Simulation summary

formula, symmetry, theory, result, lab value
Rh₂TiSn, I4/mmm, OFR2, formation energy -0.7 eV/atom, -
niobium triselenide (NbSe₃), P2₁/m, OFR2, formation energy -0.8 eV/atom, -
zincblende gallium nitride, F-43m, HSE06+D3, highest phonon at Γ with LO-TO splitting 767 cm⁻¹; LO phonon at Γ 767 cm⁻¹, "zone-centre LO phonon = 730 cm⁻¹ (zincblende, 300 K, Raman scattering)"
wurtzite-stannite Li₂CdGeS₄, -, vdW-DF2, lattice constant a 8.010 Å; lattice constant b 6.934 Å; lattice constant c 6.563 Å, "a = 7.737, b = 6.85, c = 6.369 Å (single crystal, 295 K, single-crystal X-ray diffraction, on the paper's own axes)"
magnesium aluminate spinel, -, "PET-OMat, Reuss's bound at 300 K, on a structure that the potential relaxed and DFT didn't", bulk modulus 174 GPa, "bulk modulus = 197.9 GPa (spinel, 298 K, adiabatic, from single-crystal constants)"
B2 ScIr, Pm-3m, LAK, formation energy -1.2 eV/atom, "formation enthalpy = -180 kJ/mol, or -0.93 eV per atom (give or take 0.031, by direct synthesis calorimetry)"
Sc₃CrO₆, R-3, AM05, spin moment of Cr 2.36 μB, -
Ca2Fe2O5, Pnma, "PBEsol, at 300 K with vibrations, on the crystal relaxed again in that", volume 12 Å³/atom, "volume = 12.46 Å³/atom (300 K, diffraction)"